{"formula": "ordered AlIn0.5Ga0.5O3", "sg": "P-6m2", "case": "at the lattice parameters of Sc2InGaO6", "xc": "HSE06", "calculated lowest direct bandgap [eV]": 2.774}
{"formula": "niobium selenide Nb2Se5", "sg": "I4/mmm", "xc": "PBE", "remark": "without LO-TO splitting", "ω_max(Γ) [cm^-1]": 300}
{"formula": "NiAuMg2", "sg": "P4/mmm", "xc": "revPBE", "D(E) averaged from about 0.2 eV below to about 0.2 eV above EF [states/eV per atom]": 0.448, "Fermi velocity averaged over the Fermi surface [10⁵ m/s]": 6.681}
{"formula": "ordered W0.5Mo0.5Se2", "case": "nanosheet, at the lattice parameters of WMoS4", "xc": "PBE", "conduction band minimum below the vacuum level [eV]": 3.71}
{"formula": "vaterite calcium carbonate (Ama2 model)", "xc": "r2SCAN", "volume [Å³/atom]": 12.3, "measured": "volume 12.22 Å³/atom (diffraction)"}
{"formula": "MnS (manganese sulfide)", "sg": "P63/mmc", "xc": "PBE", "volume [Å³/atom]": 16.1, "measured": "MnS (F-43m): volume 21.95 Å³/atom (diffraction)"}
{"formula": "tetragonal perovskite barium titanate", "case": "-0.75% isotropic strain within the (001) plane", "xc": "PBEsol", "energy relative to the unstrained structure [meV/atom]": 1.458, "mean biaxial stress (tension positive) [GPa]": -2.335}
{"formula": "ordered ZnS0.8Se0.2", "sg": "I-4m2", "xc": "PBEsol", "a [Å]": 3.829, "unit-cell parameter c [Å]": 27.06, "density [g/cm^3]": 4.471, "average nearest-neighbor distance [Å]": 2.336}